Computed values

[HSE06+D3(BJ)] BeSe in P3̄m1, no. 164: calculated min. direct gap = 5.165 eV [experiment: BeSe (zincblende, F-43m): smallest direct gap 5.5 eV (direct gap at zone centre)]
[optB86b-vdW] PbZnSe₂ in Cm, no. 8, at the lattice parameters of CdZnSe₂: calculated min. direct gap = 1.343 eV
[GW (G₀W₀@HSE06)] CdZn₃Se₄ in Pm, no. 6, at the lattice parameters of MgZn₃Se₄: calculated min. direct gap = 2.610 eV [experiment: CdZn3Se4 (alloy, F-43m): band gap 2.46 eV (film, 15 K, photoluminescence)]
[r²SCAN50] GaAlAsSb in Pmm2: calculated min. direct gap = 3.065 eV
[HSE06] Cd₃STe₂ in P3m1, no. 156: calculated min. direct gap = 0.991 eV
[HSE06] B₇P₂Bi₃Sb₂ in R3m, no. 160: calculated min. direct gap = 0.738 eV, directional harmonic mean hole mass ⟨1/mh*⟩⁻¹ = 0.212 m_0
[HSE06] Al4C2SSe in I-4: calculated min. direct gap = 2.301 eV
[HSE06+D3(BJ)] GaS in R3̄m, no. 166, strained +3.38% in shear between [11̄00] and [0001]: calculated min. direct gap = 2.611 eV [experiment: GaS (3-layer polytype, R-3m): band gap 2.55 eV (film, room-temperature photoluminescence)]